{"formula": "Pt₂SSe₃", "sg": "P3m1", "case": "Br on the Se site (BrSe) (site 1 of 3), 1 out of 12", "xc": "PBE+D3(BJ)", "a [angstrom]": 3.722, "c lattice constant [angstrom]": 9.729, "average nearest-neighbor distance at the 3-coordinate dopant site [angstrom]": 2.647, "relative variation of the volume per atom [%]": 1.802}
{"formula": "Co4SiGe3", "sg": "Im-3m", "xc": "PET-OMat-S (machine-learned potential)", "E_f [eV atom⁻¹]": -0.09}
{"formula": "CaMnZn₂", "sg": "P4/nmm", "case": "(100) face, 6.1 Å slab", "xc": "DFT-PBEsol", "work function Φ [eV]": 3.34}
{"formula": "Mg5S3Se2", "sg": "Cm", "case": "(010) surface, 8.2 Å film", "xc": "PET-MAD-S 1.6 (machine-learned potential)", "E_surf [J/m^2]": 0.61}
{"formula": "Ni₂GeSi", "sg": "P2₁/m", "case": "(010) face, 5.0 Å slab", "xc": "DFT-PBEsol", "mean nearest-neighbour distance [angstrom]": 2.260, "extent of the slab's atomic coordinates along the surface normal [angstrom]": 3.400, "separation of the closest pair of atoms [angstrom]": 2.231}
{"formula": "Co₃Cu₂", "sg": "P3̄m1", "xc": "MACE-MPA-0 (machine-learned potential)", "bulk modulus K [GPa]": 162}
{"formula": "NbW₄", "sg": "I4/mmm", "case": "(110) face, 6.7 Å slab", "xc": "DFT (r2SCAN)", "work function Φ [eV]": 4.79}
{"formula": "NaAg₄Cl₅", "sg": "P1̄", "xc": "B3LYP", "calculated bandgap energy [eV]": 3.18}
{"formula": "C11b NbSi₂", "case": "(001) face, 8.2 Å slab", "xc": "PW91", "electronic density of states near the Fermi level (within about 0.2 eV) [states/eV per atom]": 0.363}
{"formula": "C", "sg": "R-3m", "case": "sheet, 2 layers", "xc": "rev-vdW-DF2", "remark": "without LO-TO splitting", "ω_max(Γ) [cm^-1]": 1573}
{"formula": "In₅NAs₄", "sg": "Cm", "case": "neutral missing As atom (VAs) (site 3 of 4), 30-atom cell, chemical potentials of the pure elements", "xc": "DFT (LDA)", "remark": "doubtful: it includes the strain energy of another functional's geometry", "defect formation enthalpy ΔHf [eV]": 2.17}
{"formula": "ScPO4", "sg": "I-4", "case": "(100) surface, 14.3 Å film", "experiment": "bulk ScPO4 (I41/amd): optical gap = 7.5 eV (powder, exciton peak in VUV luminescence excitation spectrum)", "xc": "PBE0", "calculated bandgap energy [eV]": 5.13}